First-principles data

compound  space group  system  functional  remark  result  measured
tantalum pentoxide (Ta2O5)  No. 25  +3% biaxial strain in the (100) plane  HSE06@PBE  -  theoretical E_g 3.7 eV  unstrained Ta2O5 (phase not stated): band gap 3.9 eV
Ca2TiVO6  P4/mmm  -  PET-OMat-S (machine-learned potential)  -  c44 85.58 GPa; Poisson's ratio ν_H in the Hill approximation 0.342; longitudinal sound velocity v_l (polycrystalline) 8.061 km s⁻¹; aggregate shear-wave velocity V_S 3.955 km s⁻¹; Debye temperature from elastic constants 584.5 K  -
PbGeSi14  No. 111  +0.8% uniaxial strain along [001]  HSE06  -  theoretical smallest direct gap 0.574 eV  -
V3Mn3B  No. 227  -  PBE  -  formation enthalpy -0.1 eV per atom  -
Li3AlAs2Mo2O14  No. 2  -2.4% uniaxial strain along [001]  PBE  -  total energy per atom referenced to zero strain 2.566 meV/atom; uniaxial tensile stress (negative in compression) -2.718 GPa  -
KO3Br  No. 160  +1.6% uniaxial strain along [1-100]  PBE  -  static dielectric constant 7  unstrained KO3Br (R3m): static permittivity 7.3 (295 K, dielectric measurement at 2 MHz)
TiNbO4  No. 29  -2.4% biaxial strain in the (100) plane  PBEsol  -  net magnetic moment μ 0.1 μ_B/atom  -
ScInGaN3  C2/c  -  LDA  -  theoretical E_g 1.5 eV  -
cubic cesium cadmium chloride  -  -  PBEsol  doubtful  directional harmonic mean hole mass ⟨1/m_h*⟩⁻¹ 0.554 mₑ  -
ordered ZnSe0.5Te0.5  No. 160  -  r²SCAN  -  theoretical smallest direct gap 1.039 eV  ZnSe0.5Te0.5 (alloy, F-43m): band gap 2.12 eV
TaNb3C2N2  No. 139  -0.5% biaxial strain in the (001) plane  vdW-DF-cx  -  density of electronic states g(E) within roughly 0.2 eV on either side of the Fermi level 0.416 states/eV per atom  -
Gd3AuCu2  Fd-3m  -  PBE+U  -  largest local spin magnetic moment μ_spin 7.090 Bohr magnetons  -
Ag3Ni3CrO8  No. 166  -  PBE+U  -  formation enthalpy -1.0 eV per atom  -
ordered Zr0.75Ti0.25O2  No. 115  at 6 GPa  PBEsol  -  cell volume per atom 10 Å^3/atom  -
Ge7Si5  No. 156  +3% biaxial strain in the (10-10) plane, other dimensions held  r²SCAN  -  total energy per atom referenced to zero strain 23.30 meV/atom; half-trace of the in-plane stress tensor (compression negative) 5.635 GPa  -
HfWTi2O8  No. 6  -  r²SCAN  -  density of electronic states g(E) within roughly 0.4 eV on either side of the Fermi level 0.467 states/eV per atom  -